DFT results

crystal, space group, case, method, remark, calculated electronic band gap [eV], experiment
Li2BaAsP, #42, -, r²SCANh, doubtful, 1.02, -
Ba3Y2O6 (barium yttrium oxide), #139, "(101) surface, slab thickness = 4.3 Å", LDA, -, 3.16, -
Ba-Ca-Zn compound BaCaZn, #129, "(100) surface, slab thickness = 9.6 Å", HSE06, -, 0.00, -
Sc-Zn compound Sc2Zn, #139, "(100) surface, slab thickness = 6.5 Å", HSE06, -, 0.00, -
Rh-Cu-Zn compound Rh3CuZn2, #65, "(010) surface, slab thickness = 6.3 Å", r2SCAN, -, 0.00, -
NaLa2TlS4 (sodium lanthanum thallium sulfide), #10, -, RS-DDH, -, 2.40, -
FePt5, P4/mmm, -, HSE06, -, 0.00, -
Ti-Co-Pd compound Ti2CoPd, #123, "(110) surface, slab thickness = 7.9 Å", r²SCAN+rVV10, doubtful, 0.00, -
Ba-Ir-Ga compound BaIrGa2, #166, "(11-20) surface, slab thickness = 8.6 Å", PBEsol, -, 0.00, -
Ag2PdSnF8 (silver palladium tin fluoride), #2, "(110) surface, slab thickness = 11.2 Å", vdW-DF-cx, -, 0.90, -
ZrNb4Mn5, P4/mmm, -, PBEsol, -, 0.00, -
Hf2PdSi2 (hafnium palladium silicide), #12, -, HISS, -, 0.00, -
perovskite sodium iron trifluoride, -, "(100) surface, slab thickness = 11.3 Å", HSE06, -, 3.25, -
B3 aluminum arsenide, -, "(110) surface, slab thickness = 4.0 Å", HSE06@PBE, -, 2.71, bulk AlAs (F-43m): band gap = 2.16 eV
Rb3AuI2 (rubidium gold iodide), #139, "(100) surface, slab thickness = 5.1 Å", r2SCAN, -, 3.73, -
indium bismuthide (InBi), #59, "(010) surface, slab thickness = 11.3 Å", vdW-DF-cx, -, 0.00, -
Ba2PdPH, #11, "(100) surface, slab thickness = 13.0 Å", GLLB-SC, -, 1.10, -
NbCoP (niobium cobalt phosphide), #62, -, HISS, -, 0.00, -
Rh5Ge3 (rhodium germanide), #55, -, HSE06, -, 0.00, "band gap = 0 eV (a metal, no gap)"
Pd-Ni compound PdNi2, #164, "(10-10) surface, slab thickness = 9.0 Å", PBEsol, -, 0.00, -
W5As4 (tungsten arsenide), #87, "(110) surface, slab thickness = 13.6 Å", optPBE-vdW, -, 0.00, -
Sc2BiSbTe6, #6, -, HSE06+D3, -, 1.06, -
Cu3Au-type VPt3, -, -, r2SCAN, -, 0.00, -
BaSn2Te3 (barium tin telluride), #164, "(11-20) surface, slab thickness = 9.2 Å", HSE06, -, 1.60, -
InRhF6 (indium rhodium fluoride), #12, -, r²SCAN+D3(BJ), -, 2.17, -
MoPAs, #12, -, PBEsol, -, 0.00, -
Ni3AuIn8, Ibam, -, HSE06, -, 0.00, -
Ti6NO2, #162, -, PBEsol+DMFT, -, 0.00, -
titanium disulfide (TiS2), #12, "isolated sheet, 1-layer slab", r2SCAN, -, 0.30, "TiS2 (P-3m1): band gap = 1.0 eV (film, 1 layer, ARPES)"
RuPtO4 (ruthenium platinum oxide), #14, "(010) surface, slab thickness = 9.0 Å", optB86b-vdW, -, 0.00, -
AgCu9, P4/m, "(110) surface, 12.2 Å film", PBEsol, -, 0.00, -
CdBiSb, P3m1, "(11-20) surface, 10.6 Å film", r2SCAN, -, 0.00, -